compound	symmetry	method	remark	atomic volume [A^3/atom]	measured
BeBr2	No. 72	B3LYP	it relaxed far from the starting structure	80.2	volume 26.77 Å³/atom (diffraction)
MgO	Fm-3m	GGA-PBEsol	-	9.4	volume 9.34 Å³/atom (300 K, diffraction)
RuSe2	Pa-3	BEEF-vdW	-	18.4	volume 17.42 Å³/atom (diffraction)
hcp Gd	No. 194	GGA-PBEsol	-	30.6	volume 33.10 Å³/atom (diffraction)
rhombohedral BiI3	No. 148	revPBE	it relaxed far from the starting structure	66.9	volume 42.23 Å³/atom (diffraction)
Mn3Ta2O8	No. 88	GGA-PBEsol	-	11.7	volume 11.81 Å³/atom (100 K, diffraction)
Cs2NaBiCl6	Fm-3m	vdW-DF2	-	33.8	volume 31.87 Å³/atom (298 K, diffraction)
chalcopyrite CuGaS2	I-42d	rVV10	-	19.5	volume 18.72 Å³/atom (diffraction)
spinel CdFe2O4	-	r²SCAN+D3	-	11.7	-
K3SmAs2S8	No. 15	BEEF-vdW	-	29.4	volume 27.49 Å³/atom (220 K, diffraction)
Sr2YbNbO6	No. 14	PBE+D3	-	13.9	volume 13.83 Å³/atom (295 K, diffraction)
rhombohedral CrBr3	-	HSE	-	31.2	volume 25.74 Å³/atom (diffraction)